Computed values

[DFT-r2SCAN] rock-salt LuBi [Fm-3m]: volume = 30 Å³ per atom
[HSE06+D3(BJ)] C20H10N4S2 [P-1], at 3 gigapascals: calculated smallest direct gap = 1.280 eV
[DFT-r2SCAN] cubic CsPbBr3, -0.5% [110] uniaxial strain: volume = 42 Å³ per atom [experimental value: unstrained CsPbBr3 (Pm-3m): volume = 40.45 Å³/atom (diffraction)]
[HSE03] SrMoO3 [Imma], +0.8% biaxial strain in the (001) plane: density of states within about 0.4 eV of the Fermi level = 0.327 states/eV per atom, energy relative to the unstrained cell = 1.487 meV/atom, mean in-plane stress, positive in tension = 2.429 GPa
[DFT-HSE06] BaLaS2F [P4/nmm]: density = 4.582 g/cm³, mean distance to the nearest neighbour = 2.689 Å, lattice constant a = 4.213 Å, lattice constant c = 14.68 Å, mean distance from the S site to its first shell of neighbours = 2.956 Å
[optB86b-vdW] ZrHfO4 [R-3m]: volume = 11 Å³ per atom
[r2SCAN+D3(BJ)] C3H3ClN2O3 [P2_1/m] (remark: doubtful): hole mass (harmonic mean over directions) = 3.508 m_e
[SevenNet-0 (machine-learned potential)] PbZrP2O8 [C2/m]: formation energy = -2.5 eV per atom
[rSCAN] Sc2TeS [P4/mmm], on the lattice of Sc2TeSe: density of states within about 0.2 eV of the Fermi level = 0.733 states/eV per atom, mean Fermi velocity = 5.248 10⁵ m/s
[rVV10] SnSbAs2 [R3m]: calculated band gap = 0.0 eV
[PET-OMat-S (machine-learned potential)] Sn6SSe4Te [P3m1]: elastic constant C44 = 13.02 GPa, Poisson's ratio (Hill average) = 0.336, longitudinal speed of sound in a polycrystal = 2.870 km/s, transverse speed of sound in a polycrystal = 1.427 km/s, elastic Debye temperature = 156.5 K
[PBEsol+DMFT] Cs2LiFeC6N6 [Fm-3m]: largest lasting moment of a d shell in the paramagnet = 0.929 μB, largest instantaneous moment of a d shell = 1.614 μB